Calculated properties

[PET-OMAD-S (machine-learned potential)] Hf2Pd3PtAu2 in C222: bulk modulus = 189 GPa
[DFT-PBEsol] AlBP2 in Pmn21, +0.75% uniaxial strain along [100]: energy relative to the unstrained cell = 0.525 meV/atom, uniaxial stress, positive in tension = 1.484 GPa
[optB86b-vdW] CrRh2Sn in I4/mmm: volume = 15.0 Å³ per atom
[PBEsol+D3(BJ)] InAl4SbAs4 in Imm2, at 6 GPa: calculated band gap = 0.22 eV
[DFT-r2SCAN] In4BP4As in I-4m2, at 1 GPa: lattice constant a = 3.946 Å, lattice constant c = 29.25 Å, density = 4.877 g/cm³, mean distance to the nearest neighbour = 2.425 Å, mean distance from the B site to its 4 nearest neighbours = 2.210 Å
[HSEsol] Co4In3Ge in Pmmm (remark: doubtful): volume = 14.5 Å³ per atom
[SevenNet-0 (machine-learned potential)] ordered ZnSe0.8Te0.2 in R3m: lowest optical phonon at the zone centre (negative if imaginary) = 30.22 cm⁻¹
[r²SCAN+SOC] Hf4CN3 in P-3m1, on the lattice of Nb4CN3: calculated band gap = 0.00 eV
[DFT-HSE06] Sc2YAl2N5 in R3m, +3% biaxial strain in the (0001) plane, other dimensions held: lowest optical phonon at the zone centre (negative if imaginary) = 79.80 cm⁻¹
[MACE-MPA-0 (machine-learned potential)] MgCd4O5 in I-4: formation energy = -1.46 eV per atom
[HSE06+BSE] MgSiO3 post-perovskite in Cmcm, +2% uniaxial strain along [010], other dimensions held: binding energy of the lowest direct exciton = 0.470 eV, energy of the lowest bright exciton = 6.279 eV, refractive index at 589 nm with excitons = 1.814; vs observed: unstrained MgSiO3 (enstatite (orthorhombic)): refractive index 1.65 (at 589 nm, single value)
[DFT-PBEsol] ordered Mg1.75Zn0.25Si in P-43m: bulk modulus = 58 GPa
[DFT-PBEsol] ScZn3AlO6 in R3m: lowest optical phonon at the zone centre (negative if imaginary) = 60.50 cm⁻¹, mean electronic relative permittivity = 4.221, mean lattice thermal conductivity at 300 K = 19.21 W/(m K), lattice thermal conductivity across the c axis at 300 K = 24.45 W/(m K), mean lattice thermal conductivity at 300 K with a single isotope of each element = 20.10 W/(m K), long-wavelength refractive index (mean over directions) = 2.055
[DFT-PBEsol] lithium peroxide in P-6m2, +1.5% shear strain between [0001] and [11-20] (remark: without LO-TO splitting): highest zone-center phonon = 838 cm⁻¹; vs observed: unstrained LiO (P63/mmc): highest zone-centre phonon 790 cm⁻¹ (powder, Raman)
[DFT-r2SCAN] L12 Ni3Sn: highest zone-centre vibration of the computed cell = 277.7 cm⁻¹, Poisson's ratio (Hill average) = 0.298, longitudinal speed of sound in a polycrystal = 5.580 km/s, transverse speed of sound in a polycrystal = 2.995 km/s, elastic Debye temperature = 428.2 K
[GW (G0W0 from r²SCAN)] ZrSe2I2 in C2/m, +2% biaxial strain in the (001) plane, other dimensions held: calculated smallest direct gap = 2.392 eV
[PET-MAD-S 1.6+D3(BJ) (machine-learned potential)] GeC2N4 in Pn-3m: volume = 22.7 Å³ per atom
[DFT-r2SCAN] Mg3Sc4Rh in P4/mmm: formation energy = -0.30 eV per atom
[DFT-HSE06] In3YSb2Te6 in Cm: calculated smallest direct gap = 1.047 eV
[LAK] Cd5Zn in P-6m2, on the lattice of Mg5Zn: density of states within about 0.2 eV of the Fermi level = 0.325 states/eV per atom
[r²SCAN+rVV10] CsTlIn2Cl4 in P2/m: electron effective mass = 0.44 electron masses
[r²SCAN+D3(BJ)] TiVMoSnS8 in P2/m: mean distance from V to its 6 nearest neighbours = 2.406 Å, mean distance from Mo to its 6 nearest neighbours = 2.434 Å
[DFT-PBEsol] TiIrAg2 in P4/mmm: lowest optical phonon at the zone centre (negative if imaginary) = 93.95 cm⁻¹
[DFT-r2SCAN] Sr2AuBiO6 in C2/m, +1.6% biaxial strain in the (010) plane, other dimensions held: calculated smallest direct gap = 1.840 eV
[DFT-PBEsol] PtCu3 in Pm-3m: phonon-limited resistivity at 300 K = 3.4 μΩ cm; vs observed: resistivity 2.7 μΩ cm (ordered L1_2, 298 K, phonon part only, residual resistivity subtracted)
[PET-OMAD-S (machine-learned potential)] SrMgAg2Zn2 in P-3m1: elastic constant C44 = 19.39 GPa, Poisson's ratio (Hill average) = 0.298, longitudinal speed of sound in a polycrystal = 3.724 km/s, transverse speed of sound in a polycrystal = 1.996 km/s, elastic Debye temperature = 240.5 K
[DFT-HSE06] ordered In0.5Ga0.5As in Cm, +1.5% biaxial strain in the (001) plane: calculated smallest direct gap = 0.579 eV; vs observed: unstrained In0.5Ga0.5As (alloy, F-43m): band gap 0.81 eV
[rMS-RPBEl] Sc5Co4Ni in P4/mmm: magnetic moment = 0.14 μB per atom
[DD-r²SCANH] AlHfTaO6 in P42nm, on the lattice of ScHfTaO6: calculated band gap = 5.24 eV
[PBEsol+SOC] TiCoNiAl3 in I4/mmm: magnetic moment = 0.08 μB per atom
[DFT (LDA)] Hf2PbGeO8 in Cmmm: calculated smallest direct gap = 0.891 eV
[mBEEF] Ti6PdIn in Pm-3: volume = 16.7 Å³ per atom